Calculated properties

Calculations on Si3CSn2 in P3m1 (at 4 GPa) with DFT-PBEsol yield a volume of 19.6 Å³ per atom.
With DFT-PBE, we obtain for TaNbSe5 in Amm2 (at 1.5 GPa) a volume of 28.5 Å³ per atom.
Calculations on AlB2P3 in P3m1 (+1% uniaxial strain parallel to [0001]) with DFT-PBE yield a volume of 14.6 Å³ per atom.
With PET-OMat-S (machine-learned potential), we obtain for AlTaO4 in Pbcn (-2% biaxial strain in the (100) plane) a volume of 10.1 Å³ per atom. Experimentally, unstrained AlTaO4 (Pbcn) has a volume of 10.06 Å³/atom (diffraction).
Calculations on rock-salt mercuric telluride in Fm-3m with DFT (LDA) yield a volume of 25.6 Å³ per atom. Experiment gives HgTe (F-43m) a volume of 33.70 Å³/atom (diffraction).
Calculations on BaZnF2Cl2 in R-3m with DFT-PBE yield a volume of 25.1 Å³ per atom.
With DFT-PBE, we obtain for erbium nickel boride (ErNi4B) in P6/mmm a volume of 12.2 Å³ per atom.
Calculations on Ge3C2 in Imm2 (at 4 GPa) with DFT (LDA) yield a volume of 13.3 Å³ per atom.
Calculations on cobalt nickel oxide (CoNi3O4) in Cmmm with rigid-ion Morse (force field) yield a volume of 9.3 Å³ per atom.
With revPBE, we obtain for MgPb2S2Se in Immm (-2.4% biaxial strain in the (001) plane) a volume of 24.8 Å³ per atom.
With PET-OMat-S (machine-learned potential), we obtain for Ni2GeSi in Pmm2 a volume of 13.7 Å³ per atom.
Calculations on Si3Ge5 in P3m1 with DFT-PBE yield a volume of 22.5 Å³ per atom.
With DFT-PBEsol, we obtain for calcium strontium titanium oxide (Ca2SrTi3O9) in Amm2 (-1.5% uniaxial strain parallel to [100]) a volume of 11.5 Å³ per atom.
With SevenNet-l3i5 (machine-learned potential), we obtain for lead calcium hydride (PbCaH4) in Pmn21 a volume of 13.2 Å³ per atom.
With DFT-PBEsol, we obtain for SnGe3Se4 in Pm a volume of 23.0 Å³ per atom.
Calculations on caesium auride (CsAu) in Pm-3m with DFT-PBEsol yield a volume of 36.3 Å³ per atom. Experimentally, it has a volume of 38.60 Å³/atom (293 K, diffraction).